Computed values

[r²SCAN] VTlH [P4/nmm]: volumetric mass density = 9.23 g cm⁻³, decomposition energy ΔEd (compound minus competing phases) = 47 meV atom⁻¹, crystal binding energy relative to isolated atoms = 3.17 eV/atom, DOS at EF = 0.25 per eV per atom
[r2SCAN+rVV10] trigonal bismuth (Bi) [P-3m1, no. 164]: volume per atom = 38.2 Å^3/atom [experimental value: Bi (R-3m): volume = 35.39 Å³/atom (diffraction)]
[r²SCAN] (001) tetragonal As1 Mn1 Tl1 surface [P4/nmm, no. 129]: ionization energy = 3.37 eV
[PBEsol+DMFT at 600 K with a fixed double counting] trigonal Au1 Ni2 Pd2 [P-3, no. 147]: magnetic-ion contribution to the states at the poorer edge of the DMFT gap (0 if there is no gap or a wide band sets it) = 0.00 %
[r2SCAN+U] VO [C2/m]: bulk modulus = 184 GPa
[r²SCAN] orthorhombic B1 Ga1 Mn1 [Cmcm, no. 63]: formation energy from the elements = -0.15 eV/atom
[HSE06] MgReN3 [Cmme]: calculated energy gap = 1.25 eV
[r²SCAN] orthorhombic niobium(III) oxide (Nb2O3) [Pbcn, no. 60]: volumetric mass density = 7.04 g cm⁻³, crystal binding energy relative to isolated atoms = 6.84 eV/atom, DOS at EF = 0.203 per eV per atom
[r2SCAN+U] monoclinic Cr2 F13 Na1 O5 Tc4 [C2, no. 5]: volume per atom = 13.0 Å^3/atom
[r2SCAN+rVV10] hexagonal Ba2 Bi3 Eu1 Li3 [P6_3/mcm, no. 193]: volumetric mass density = 6.34 g cm⁻³, decomposition energy ΔEd (compound minus competing phases) = 19 meV atom⁻¹, crystal binding energy relative to isolated atoms = 3.14 eV/atom
[r²SCAN] gallium-III [I4/mmm, no. 139], spin-restricted: volume per atom = 17.8 Å^3/atom [experimental value: Ga (Cmcm): volume = 18.68 Å³/atom (257 K, diffraction)]
[LDA] ZrNb3Mn4Si4 [P-62m]: rigidity modulus = 117 GPa, Young's modulus (Y) = 299 GPa
[r²SCAN] FePdAs [Pm]: volume per atom = 15.4 Å^3/atom
[r²SCAN] orthorhombic Fe6 Zn1 [Fmmm, no. 69] (remark: the magnetic order is undecided): magnetization M = 0.00 Bohr magnetons per atom
[r2SCAN+rVV10] Ag2InSbO6 [P1]: calculated direct band gap = 0.68 eV
[HSE06] SrLa2MnAl2O9 [P4/nmm]: elastic modulus E at the HSE06 level = 335 GPa, modulus of rigidity from HSE06 = 136 GPa, bulk modulus (K) = 204 GPa
[r²SCAN] anatase IrO2 [I41/amd]: formation energy from the elements = -0.63 eV/atom [experimental value: IrO2 (TiO2 type, P42/mnm): formation enthalpy = -57.7 kcal/mol (298 K)]
[r²SCAN] Pb2Ta2O7 [Ima2] (remark: with spin-orbit coupling): decomposition energy ΔEd (compound minus competing phases) = 33 meV atom⁻¹
[r²SCAN] orthorhombic Fe2 S8 Si1 Zn3 [Aem2, no. 39]: bulk modulus = 46 GPa
[r²SCAN] cubic rhodium silicide [P2_13, no. 198]: bulk modulus = 246 GPa
[r²SCAN] Co2Be2Al [P4/mmm]: formation energy from the elements = -0.31 eV/atom
[r²SCAN] rhombohedral Ni4 Sr3 Ta3 [R-3m, no. 166] (remark: the magnetic order is undecided): magnetization M = 0.00 Bohr magnetons per atom
[r2SCAN+rVV10] monoclinic Hg1 O3 Zn2 [P2_1, no. 4]: magnetization M = 0.00 Bohr magnetons per atom
[r2SCAN+DMFT at 600 K] monoclinic N5 Ti2 V3 [C2/m, no. 12], double counting: following, bands: r2scan, kelvin: 600: magnetic-ion contribution to the states at the poorer edge of the DMFT gap (0 if there is no gap or a wide band sets it) = 0.00 %